compound; symmetry; experiment; functional; cell volume per atom [Å³ per atom]
indium(I) bromide (InBr); #225; InBr (Cmcm): volume = 32.67 Å³/atom (diffraction); r2SCAN+rVV10; 35.1